Calculated properties

* ThOS (thorium oxysulfide) (space group P4/nmm): DFT-LDA volume 17.0 Å³/atom [lab value: volume 17.66 Å³/atom (diffraction)]
* Bi2 Cl8 Hg3 S2 (space group C2/m), on the r2SCAN+rVV10 structure: B3LYP calculated minimum direct energy gap 4.45 eV [lab value: band gap 3.26 eV (optical measurement)]
* IrO₂ (iridium dioxide) (space group P4₂/mnm): r2SCAN+D4 enthalpy of formation -0.97 eV atom⁻¹ [lab value: formation enthalpy -242 kJ/mol]
* Ag2 K1 S4 Sb1 (space group I4̄2m): AM05 calculated minimum direct energy gap 1.17 eV
* alpha-iron tetraphosphide: PBE+U cell parameter a 4.658 Å, lattice parameter b 13.737 Å, c 7.052 Å, unit cell parameter beta 101.53 °
* SbSBr (space group Pnma): HSE06, corrected for spin-orbit coupling calculated bandgap energy 2.32 eV [lab value: optical gap 2.2 eV (approximate, light absorption)]
* CsHoZnTe3 (space group Cmcm): rVV10 (remark: 4f levels left out) calculated bandgap energy 1.25 eV [lab value: band gap 2.12 eV (orthorhombic, approximate)]
* rock-salt sodium bromide (space group Fm3̄m), on the r2SCAN+rVV10 structure: DD-RSH-CAM with spin-orbit coupling calculated minimum direct energy gap 7.30 eV [lab value: band gap 7.1 eV]
* In1 K1 Se2 (space group C2/c): DFT-LDA enthalpy of formation -0.89 eV atom⁻¹
* 3R-LaCuO₂: revPBE (remark: the highest of several in any direction) LO phonon frequency at Γ 648 1/cm
* TbB₄ (terbium tetraboride) (space group P4/mbm): r2SCAN+rVV10 volume 10.1 Å³/atom [lab value: volume 10.25 Å³/atom (diffraction)]
* tetragonal ADA (ADA): PBE0 enthalpy of formation -0.92 eV atom⁻¹ [lab value: formation enthalpy -0.90873 eV/atom (298 K)]